[r2SCAN meta-GGA] GaAl2PAs2 in P3m1: atomic volume = 22 Å3/atom
[r2SCAN meta-GGA] rutile germanium dioxide in P42/mnm, -1.5% biaxial strain in the (001) plane: atomic volume = 9 Å3/atom [experiment: unstrained GeO2 (P42/mnm): volume 9.26 Å³/atom (diffraction)]
[DFT (PBE)] silicon carbide (SiC) in P3m1, +3% biaxial strain in the (10-10) plane: atomic volume = 11 Å3/atom [experiment: unstrained SiC (R3m): volume 10.36 Å³/atom (diffraction)]
[DFT (PBEsol)] cubic Laves phase Ir2Sr, +2% biaxial strain in the (001) plane: atomic volume = 19 Å3/atom
[PBE+D3(BJ)] trigonal selenium in P3221, at 0.5 GPa: atomic volume = 24 Å3/atom [experiment: Se (P3121) at ambient pressure: volume 27.26 Å³/atom (diffraction)]
[PBE+D3(BJ)] B5N8Sc3 in P3m1: atomic volume = 10 Å3/atom
[PET-MAD-S 1.6+D3(BJ) (machine-learned potential)] ordered GaP0.5As0.5 in Cmm2: atomic volume = 21 Å3/atom
[DFT (PBE)] orthorhombic perovskite calcium manganite, no spin: atomic volume = 10 Å3/atom
[r2SCAN meta-GGA] CrHfN4Zr2 in C2/m: atomic volume = 11 Å3/atom
[DFT (PBEsol)] Ga3InN2Sb2 in Cm: atomic volume = 20 Å3/atom
[DFT (PBE)] LaO6PbSn2 in R32: atomic volume = 15 Å3/atom
[PET-OMAD-S (machine-learned potential)] indium fluoride (InF3) in R-3c, at 4 GPa: atomic volume = 13 Å3/atom [experiment: InF3 (R-3c) at ambient pressure: volume 15.19 Å³/atom (diffraction)]
[r2SCAN meta-GGA] Bi2Cd in I4122: atomic volume = 35 Å3/atom
[PBE+D3(BJ)] BaBiFS2 in P4/nmm: atomic volume = 24 Å3/atom
[SevenNet-l3i5+D3(BJ) (machine-learned potential)] CsCl-type rubidium bromide in Pm-3m, +0.75% uniaxial strain along [110]: atomic volume = 35 Å3/atom [experiment: unstrained RbBr (Fm-3m): volume 40.65 Å³/atom (diffraction)]
[rigid-ion Morse (force field)] ilmenite-type MnSnO3 in R-3: atomic volume = 12 Å3/atom [experiment: volume 12.02 Å³/atom (diffraction)]